Computed values

| Compound | Space group | System | experimental value | Method | Remark | Result |
|---|---|---|---|---|---|---|
| SnSi₂O₆ | #5 | -0.5% uniaxial strain along [100] | - | rigid-ion Morse (force field) | - | strain energy 0.061 meV per atom; uniaxial stress (+ tensile, − compressive) -0.224 GPa |
| InGaNAs | I212121 | - | - | DFT (r2SCAN) | - | average volume per atom 18.7 Å3/atom |
| SnGeO4 | Pmn21 | -2% uniaxial strain along [100] | - | DFT-PBEsol | - | maximum distance from Sn to its first-shell neighbors 2.089 Å; mean strain normal to the load axis 0.725 % |
| GaAl₃P₃As | #160 | -1.2% uniaxial strain along [0001] | - | DFT (LDA) | - | electron effective mass m* 0.34 m₀ |
| PtFeNiAl | F-43m | - | - | DFT-PBE | - | average volume per atom 13.3 Å3/atom |
| Pb₃C₂Ge | #156 | - | - | r2SCAN+rVV10 | - | average DOS within approximately ±0.4 eV of the Fermi level 0.340 states/eV per atom |
| Cd₃Ga₂SnO₈ | #8 | - | - | DFT (LDA) | - | electron effective mass m* 0.16 m₀ |
| thallium iodide | #63 | - | - | DFT (LDA) | - | VRH shear modulus G 10.24 GPa; E_VRH 26.94 GPa; VRH Poisson's ratio 0.315 |
| In3PAs2 | P3m1 | - | - | PET-MAD-S 1.6 (machine-learned potential) | - | average volume per atom 27.5 Å3/atom |
| lacunar spinel Mo₄AlS₈ | #216 | +1.5% biaxial strain in the (001) plane, other dimensions held | - | DFT (LDA) | doubtful: the average over energy may be far from the value at the Fermi level itself, and can even change the other way | average DOS within approximately ±0.4 eV of the Fermi level 0.374 states/eV per atom |
| CaGaAl₂As | #156 | -2% uniaxial strain along [0001] | - | PW91 | - | average DOS within approximately ±0.2 eV of the Fermi level 0.216 states/eV per atom; strain energy 2.191 meV per atom; uniaxial stress (+ tensile, − compressive) -1.469 GPa |
| Ta | Im-3m | +2% biaxial strain in the (001) plane | unstrained Ta (Im-3m): volume 18.06 Å³/atom (diffraction) | CHGNet 0.3.0 (machine-learned potential) | - | average volume per atom 18.5 Å3/atom |
| In₂SiGeO₇ | #8 | - | - | DFT-PBEsol | - | theoretical band gap E_g 2.46 eV |
| t-hafnium oxide | - | - | HfO2 (P21/c): volume 11.53 Å³/atom (diffraction) | WC | - | average volume per atom 10.9 Å3/atom |
| Ti3CN2 | P-3m1 | - | - | DFT-PBEsol | - | formation energy from the elements -1.63 eV per atom |
| VMoO5 | I4mm | - | - | revTPSS | - | average DOS within approximately ±0.2 eV of the Fermi level 0.288 states/eV per atom |
| Li₂SrTa₂O₇ | #139 | - | band gap 3.9 eV (powder, diffuse reflectance) | DFT (r2SCAN) | - | theoretical band gap E_g 2.65 eV |
| Cd₃CuSn₂O₈ | #6 | - | - | DFT-PBEsol | - | density ρ 7.347 g/cm3; average nearest-neighbor distance 2.105 Å; lattice parameter a 5.573 Å; cell parameter along the b axis 3.145 Å; c-axis length 9.886 Å; cell angle beta (conventional cell) 91.65 degrees |
| BeCd₃S₂Se₂ | #156 | -0.5% biaxial strain in the (11-20) plane | - | GLLB-SC | - | hole effective mass (harmonic mean over directions) 0.473 m₀ |
| Ta₂NbC₃ | #71 | -2.4% uniaxial strain along [100] | - | DFT-PBEsol | - | average DOS within approximately ±0.2 eV of the Fermi level 0.310 states/eV per atom; strain energy 10.49 meV per atom; uniaxial stress (+ tensile, − compressive) -12.83 GPa |
| GaAlBi2 | P3m1 | on the lattice of GaAlSb2 | - | DFT (r2SCAN) | - | VRH shear modulus G 25.46 GPa; E_VRH 67.74 GPa; elastic stiffness coefficient c11 104.2 GPa; elastic stiffness coefficient c12 54.09 GPa; elastic stiffness coefficient c13 39.26 GPa; elastic stiffness coefficient c33 125.9 GPa |
| copper cobalt tin sulfide | #42 | +2% biaxial strain in the (001) plane, other dimensions held | - | DFT-PBEsol | - | largest atomic spin magnetic moment 1.922 μ_B; strain energy 7.708 meV per atom; average in-plane normal stress (+ tensile, − compressive) 3.354 GPa |
| arsenic triselenide | - | isolated sheet | - | rSCAN | - | ionization potential (IP) 5.45 eV |
| NiFe₂S₄ | #227 | - | - | DFT-PBEsol | - | magnetic moment 0.26 μ_B/atom |